Calculated properties

- tetragonal zirconium(IV) oxide (100) surface, slab thickness = 3.6 Å: HSE06@PBE theoretical E_g^dir 5.511 eV; vs experiment: ZrO2 (tetragonal, P42/nmc): smallest direct gap 5.87 eV (film, nanostructure, 5 nm layers in Al2O3 nanolaminate, Al2O3 absorption subtracted, optical transmission and reflection)
- elemental sulfur (001) surface in Pm-3m, slab thickness = 5.1 Å: DFT-PBEsol surface energy γ 0.32 J m⁻²
- InSc3, slab cut parallel to the (111) plane, about 8 Å thick, with aluminum in place of the outermost indium: DFT-PBEsol ⟨d_NN⟩ 3.071 Å, vertical height h between the lowest and highest atoms 5.195 Å, nearest-neighbor distance between a substituted site and the rest of the film 2.994 Å
- YNbO4 in P2/c, (001) surface, 5.3 Å film: HSE06@PBE theoretical band-gap energy 6.03 eV; vs experiment: bulk YNbO4 (monoclinic fergusonite, C2/c): band gap 4.55 eV (powder, UV-vis diffuse reflectance)